Crystal; Space group; System; Method; Remark; Result; measured
La3Ni2N6 (lanthanum nickel nitride); I4/mmm, no. 139; under 3 GPa; r2SCAN; doubtful: the average over energy may be far from the value at the Fermi level itself, and can even change the other way; density of states within about 0.4 eV of the Fermi energy 0.535 states/eV per atom; -
S2Se2VZr; P-6m2, no. 187; -; vdW-DF-cx; -; "density of states within about 0.2 eV of the Fermi energy 0.460 states/eV per atom; DOS spin polarization near EF -25.17 %; maximum local spin moment 1.068 Bohr magnetons"; -
La3Au2; I4/mmm; -; PBEsol; -; "density of states within about 0.2 eV of the Fermi energy 0.933 states/eV per atom; GH 20.06 GPa; polycrystalline Young's modulus (Hill) 52.78 GPa; elastic modulus C11 84.80 GPa; elastic modulus C12 43.02 GPa; elastic modulus C13 34.33 GPa"; -
thortveitite-type indium disilicate; -; -3% equibiaxial strain in (010); HSE06; -; volume per atom 11.7 Å3/atom; unstrained In2Si2O7 (C2/m): volume = 11.89 Å³/atom (300 K, diffraction)
Cs2LiBiI6 (cesium lithium bismuth iodide); Fm-3m, no. 225; -; PET-OMAD-S (machine-learned potential); -; formation enthalpy -1.20 eV atom⁻¹; -
Na2O4SbY; P2/m, no. 10; -; HSE06; -; "calculated direct band gap 2.708 eV; directional harmonic mean hole mass ⟨1/mh*⟩⁻¹ 0.935 mₑ"; -
CdPb3Se2Te2; R-3m, no. 166; -0.75% equibiaxial strain in (11-20); r2SCAN; -; "lattice parameter c 42.87 angstrom; crystal density 7.923 g cm⁻³; average nearest-neighbour interatomic distance 3.054 angstrom; shortest Pb–X distance (X in the first shell) 3.088 angstrom; largest Pb–ligand distance in the first coordination shell 3.226 angstrom; out-of-plane strain ε⊥ for the (11-20) orientation 0.876 %"; -
Mo3Co3Cu; R3m; -; PBEsol+DMFT; -; "maximum PM-phase persistent d-shell moment 0.435 Bohr magnetons; highest instantaneous on-site magnetic moment of the d electrons 1.756 Bohr magnetons; quasiparticle mass enhancement factor m*/mb 1.563"; -
UTcC2 (uranium technetium carbide); Pnma, no. 62; +4.5% [001]/[100] shear strain; HSE12; -; calculated electronic band gap 0.00 eV; -
HfO8Si2Ti; P3, no. 143; -; rSCAN; doubtful: it includes the strain energy of another functional's geometry; formation enthalpy -3.23 eV atom⁻¹; -
MgO (magnesia); -; -; HSE06; -; calculated electronic band gap 6.19 eV; band gap = 7.8 eV (direct)
CdSe2Sn4Te3; R3m, no. 160; -; MACE-MPA-0 (machine-learned potential); -; volume per atom 29.9 Å3/atom; -
intermetallic FeCo4Ni2; R3m, no. 160; -; PBEsol; -; formation enthalpy 0.03 eV atom⁻¹; -
Mo5V3; Cmmm; on the lattice of Mo5Cr3; PBEsol; -; density of states within about 0.2 eV of the Fermi energy 0.496 states/eV per atom; -
intermetallic Ta4Ru2CoCu; Amm2, no. 38; -; PET-OMat-S (machine-learned potential); -; lowest zone-center optical phonon frequency (negative if imaginary) -55.25 cm⁻¹; -
Ag3CrH6; C2/m; -; PBEsol; -; maximum local spin moment 2.766 Bohr magnetons; -